Calculated properties

scandium arsenide (ScAs) in Pm-3m, cubic, lattice parameters set to ScSb values by WC -> calculated energy gap 0.00 eV; vs observed: unstrained ScAs (Fm-3m): band gap = 0 eV (metallic, no gap)
ordered Hg0.5Cd0.5Te in P-4m2, tetragonal by MACE-MPA-0 (machine-learned potential) -> cell volume per atom 36.9 Å³/atom
C4H8N2S3 in P21, monoclinic, pressure: 3 GPa by HSE06+D3 -> volumetric mass density 1.805 g/cc, mean NN distance 1.204 Å, mean distance between the S site and its first-shell neighbors 1.658 Å
W8Zn intermetallic in I4/mmm, tetragonal by vdW-DF-cx -> electronic density of states near the Fermi level (within about 0.2 eV) 0.734 states/eV per atom
TiAu4 intermetallic in I4/m, tetragonal, uniaxial [110] strain of +3% by HSE12 -> calculated energy gap 0.00 eV
Ag2CuAl5 intermetallic in Cmmm, orthorhombic, (010) in-plane biaxial strain of -2.25% by r2SCAN meta-GGA -> cell volume per atom 15.2 Å³/atom
mercury zinc telluride Hg2ZnTe3 in P-3m1, trigonal by LAK -> cell volume per atom 29.1 Å³/atom
Fe3SnTe2 in P63/mmc by DFT-LDA -> electronic density of states near the Fermi level (within about 0.4 eV) 0.931 states/eV per atom, spin polarisation near the Fermi level -33.06 %, largest single-site spin moment (m_max) 2.326 Bohr magnetons, magnetocrystalline anisotropy energy (positive for an easy axis) 0.741 meV atom⁻¹, magnetocrystalline anisotropy energy density (positive for an easy axis) 6.112 MJ/m³, orbital contribution to the magnetic moment of the most magnetic element 0.077 Bohr magnetons
NiAgGa4 intermetallic in P4/mmm, tetragonal by DFT (PBEsol) -> E_form -0.17 eV/atom
iron tin tantalum oxide FeSn2TaO8 in Immm, orthorhombic by r²SCAN-L (remark: not the ground state) -> net magnetization 0.42 μB per atom
ordered Cs1.5Rb0.5KAs in P3m1, trigonal by PET-MAD-S 1.6 (machine-learned potential) -> E_form -0.44 eV/atom
Co2Pt in P-3m1, -1% biaxial strain in the (0001) plane by MACE-MPA-0 (machine-learned potential) -> cell volume per atom 12.8 Å³/atom
L10 VPt by HSE06 hybrid DFT -> cell volume per atom 13.8 Å³/atom; vs observed: volume = 14.08 Å³/atom (diffraction)
cadmium tin sulfide CdSnS in P3m1, trigonal by r2SCAN meta-GGA -> cell volume per atom 23.9 Å³/atom
SnGe4SiN8 in I-4 by DFT (PBEsol) -> stiffness matrix element C33 250.7 GPa, stiffness matrix element C44 125.8 GPa, Hill-averaged Poisson ratio 0.297, Vickers hardness predicted by an empirical model 13.23 GPa, vL (polycrystal) 7.343 km s⁻¹, transverse elastic wave velocity in the polycrystal 3.948 km s⁻¹
LiSeAsS in Cm by r2SCAN meta-GGA -> median ħω of optical transitions 1.333 eV
manganese cobalt boride MnCo2B4 in Immm, orthorhombic by HISS -> net magnetization 0.61 μB per atom
InGa4As3Sb2 in R3m by DFT (PBEsol) -> electronic density of states near the Fermi level (within about 0.2 eV) 0.031 states/eV per atom
silver yttrium telluride AgYTe2 in I-42d, tetragonal by DFT (PBEsol) -> softest optical mode frequency at q = 0 (negative if unstable) 21.49 1/cm, mean high-frequency relative permittivity 7.676, mean long-wavelength refractive index 2.771
Ni7Al intermetallic in I4/mmm, tetragonal by vdW-DF -> net magnetization 0.31 μB per atom
MgTe2 in R-3m by SCAN -> electronic density of states near the Fermi level (within about 0.2 eV) 0.137 states/eV per atom
zinc silicate-V in Imma, orthorhombic, (001) in-plane biaxial strain of +3% by HSE06 hybrid DFT -> calculated energy gap 4.09 eV; vs observed: unstrained Zn2SiO4 (willemite, R-3): band gap = 5.4 eV
manganese ditelluride (MnTe2) in Cmce, orthorhombic, (001) in-plane biaxial strain of +1.6% by PBEsol+DMFT -> long-time d-shell moment in the paramagnet (maximum over sites) 3.121 Bohr magnetons, max. instantaneous d moment 3.351 Bohr magnetons
SrB2O3F2 in P31m by DFT-LDA -> stiffness matrix element C13 43.26 GPa, stiffness matrix element C33 143.0 GPa, stiffness matrix element C44 56.52 GPa, Hill-averaged Poisson ratio 0.217, vL (polycrystal) 7.033 km s⁻¹, transverse elastic wave velocity in the polycrystal 4.230 km s⁻¹
BaNiTe2O8 in R-3, rhombohedral, parallel (FM) spin order by DFT (PBEsol) (remark: doubtful: the gap is so narrow that the bands may be crossed or inverted) -> calculated energy gap 0.14 eV
Ag5Tl3 in C2/m by r2SCAN meta-GGA (remark: doubtful: the cells may differ in a second way, such as a distortion that only some of them made, so their differences needn't come from the stated change) -> electronic density of states near the Fermi level (within about 0.2 eV) 0.262 states/eV per atom
Be2SnGeAs4 in I-4 by MACE-MPA-0 (machine-learned potential) -> compression modulus 65 GPa
Ti3SiO in Pm-3m, cubic by MS-B86bl -> E_form -1.15 eV/atom
AlRhCu2Ni2 intermetallic in Imm2, orthorhombic by r2SCAN meta-GGA -> volumetric mass density 8.636 g/cc, mean NN distance 2.456 Å, unit-cell edge length a 4.639 Å, b-axis lattice constant 4.690 Å, cell parameter along the c axis 6.617 Å, ⟨dNN⟩ (Al site, 16-fold coordination) 2.768 Å
Pt2NiAg3 in C2/m, on the lattice of Pt2NiCu3 by TASK -> electronic density of states near the Fermi level (within about 0.2 eV) 0.437 states/eV per atom
Mg5CuIn intermetallic in P4/mmm, tetragonal by MACE-MPA-0 (machine-learned potential) -> softest optical mode frequency at q = 0 (negative if unstable) 88.61 1/cm
magnesium sodium tin telluride MgNa2SnTe4 in I-4, tetragonal by HSE06 hybrid DFT (remark: doubtful: it relaxed to a cell whose proportions differ from the given one's by over 8%) -> cell volume per atom 37.9 Å³/atom